Crystal  Symmetry  System  Theory  Result  experiment
rock-salt BaTe  Fm-3m  (110) surface, 10.0 Å film  PBE+D3  electron affinity 1.86 eV  BaTe (cubic, Fm-3m): electron affinity 1.43 eV (298 K)
PbGe  F-43m  (110)-oriented surface, 11.4 Å thick  PBE+D3(BJ)  work function 4.31 eV  -
BC8 elemental silicon  -  -  PET-OMat-S (machine-learned potential)  volume 18.4 Å³ per atom  volume 18.26 Å³/atom (diffraction)
rucklidgeite (PbBi2Te4)  R-3m  sheet, 1 layer  optB88-vdW  ionization energy 5.67 eV  -
TiSn2O6  C2  -  r²SCAN  volume 12.7 Å³ per atom  -
delta-tungsten mononitride  -  (11-20)-oriented surface, 8.5 Å thick  GGA-PBEsol  work function 4.54 eV  WN (phase not stated): work function 5 eV (capacitor top electrode material)
Pd2GeSi  Pmn21  (100) surface, 3.5 Å film  PET-OMAD-S (machine-learned potential)  surface energy 1.29 J/m²  -
HgSbS3  -  2D sheet  GGA-PBEsol  electron affinity 4.92 eV  -